{"formula": "1T-HfS₂", "sg": "P-3m1, #164", "case": "isolated sheet, N = 2 layers", "xc": "HSE06@PBE", "electron affinity (EA) [eV]": 4.8}
{"formula": "fluorite-type SrF₂", "case": "(311) surface plane, 10.6 Å thick film", "xc": "r²SCAN+D3(BJ)-ATM", "ionization potential (IP) [eV]": 7.2, "observed": "SrF2 (Fm-3m): ionisation energy = 10.96 eV (printed as work function, Fermi energy plus half the gap)"}
{"formula": "LiInSe2", "sg": "Pna21", "case": "neutral Li-on-In antisite, 32-atom cell", "xc": "DFT (PBEsol)", "remark": "doubtful: the moment doesn't fit the electron count, so bands are partly filled on this k-mesh", "total spin magnetic moment of the cell [μB]": 1.228, "largest local magnetic moment (spin contribution) [μB]": 0.147}
{"formula": "Pt₃TeSe₅", "sg": "Cm, #8", "case": "neutral Te-on-Pt antisite (TePt) (next to 5 Se and 1 Te), supercell size: 27 atoms, reference: pure elements", "xc": "DFT-LDA", "remark": "doubtful: it includes the strain energy of another functional's geometry", "formation energy [eV]": 1.3}
{"formula": "TaRu₃", "sg": "Pm-3m, #221", "case": "neutral interstitial O atom (Oᵢ), 32-atom supercell, Ta-rich conditions", "xc": "MACE-MPA-0 (machine-learned potential)", "formation energy [eV]": -0.8}
{"formula": "TaIrSi2", "sg": "Pmn21", "case": "(100) surface, 10.3 Å film", "xc": "DFT (PBE)", "mean nearest-neighbor separation [Å]": 2.479, "extent of the slab's atomic coordinates along the surface normal [Å]": 8.411, "shortest nearest-neighbor distance [Å]": 2.416}
{"formula": "Ni3AgAl6", "sg": "P-3m1", "xc": "MACE-MPA-0 (machine-learned potential)", "enthalpy of formation [eV per atom]": -0.4}
{"formula": "Sc₂InAlO₆", "sg": "R3, #146", "case": "neutral native Sc interstitial (Scᵢ), supercell size: 40 atoms, reference: pure elements", "xc": "MACE-MPA-0+D3(BJ) (machine-learned potential)", "formation energy [eV]": 0.2}
{"formula": "SnPbSi₃CGe₄", "sg": "Cm, #8", "case": "(010) surface plane, 5.8 Å thick film", "xc": "DFT (PBE)", "E_vac − E_F [eV]": 4.5}
{"formula": "Li₃SbTe₄", "sg": "P-43m, #215", "case": "neutral Te-on-Sb antisite (TeSb), 32-atom host supercell", "xc": "r2SCAN meta-GGA", "total spin magnetic moment of the cell [μB]": 1, "largest local magnetic moment (spin contribution) [μB]": 0.126}
{"formula": "rutile WO₂", "sg": "P4₂/mnm, #136", "case": "(100) surface plane, 15.0 Å thick film", "xc": "PET-OMAD-S (machine-learned potential)", "surface energy per unit area [J/m2]": 1.6}
{"formula": "β-KBiS₂", "case": "(10-10) surface plane, 4.8 Å thick film", "xc": "DFT (PBE)", "ionization potential (IP) [eV]": 4.1}
{"formula": "naquite (FeSi)", "xc": "HSE06 hybrid DFT", "remark": "doubtful: the step to a band edge, which was taken from another method's bands, may not hold here", "calculated minimum direct band gap [eV]": 1.450, "observed": "smallest direct gap = 0.08 eV (single crystal, 4.2 K, infrared reflectivity and THz spectroscopy)"}
{"formula": "HfZrO4", "sg": "P21", "case": "(001) surface, 5.2 Å film", "xc": "PBE0@PBE", "calculated minimum direct band gap [eV]": 5.308}
{"formula": "ε-TaN", "sg": "P-62m, #189", "case": "neutral N vacancy (VN), 36-atom host supercell", "xc": "TPSS", "near-Fermi-level density of states (DOS, window half-width ≈ 0.4 eV) [states/eV per atom]": 0.191}
{"formula": "HfTiS4", "sg": "C2/c", "case": "sheet, 1 layer", "xc": "PBE+D3(BJ)", "ionization potential (IP) [eV]": 6.0}
{"formula": "Ga2Te3", "sg": "Cc", "case": "(010) surface, 19.3 Å film", "xc": "DFT (PBE)", "ionization potential (IP) [eV]": 4.9}
{"formula": "YSc₄AlInN₇", "sg": "Cm, #8", "xc": "DFT (PBEsol)", "orientationally averaged effective hole mass (harmonic average) [m₀]": 0.448, "mixing energy relative to YSc₄In₂N₇ and YSc₄Al₂N₇ in the Cm structure [meV atom⁻¹]": 8.579}
{"formula": "HfTaSe₂Te₂", "sg": "Pm, #6", "xc": "rev-vdW-DF2", "near-Fermi-level density of states (DOS, window half-width ≈ 0.2 eV) [states/eV per atom]": 0.460}
{"formula": "SbSeBr", "sg": "Pnma, #62", "xc": "r2SCAN meta-GGA", "calculated largest energy gap near the Fermi level [eV]": 1.584, "calculated occupied-unoccupied gap [eV]": 1.584, "observed": "band gap = 1.84 eV (SbSI type)"}
{"formula": "GeSi2C2Sn", "sg": "Cm", "case": "B substituting for Si, 1 in 10", "xc": "DFT (PBE)", "near-Fermi-level density of states (DOS, window half-width ≈ 0.4 eV) [states/eV per atom]": 0.190}
{"formula": "ordered Sn₀.₁₂₅Si₀.₃₇₅Ge₀.₅", "sg": "Amm2, #38", "case": "-2% biaxial strain in the (001) plane", "xc": "DFT (PBE)", "calculated occupied-unoccupied gap [eV]": 0.000}
{"formula": "MgZn₅O₆", "sg": "Cm, #8", "case": "neutral interstitial H atom (Hᵢ), 24-atom host supercell", "xc": "DFT (PBE)", "max. displacement of host atoms [Å]": 0.762}
{"formula": "NbSiC₂", "sg": "R3m, #160", "xc": "DFT (PBEsol)", "volume [Å^3/atom]": 12}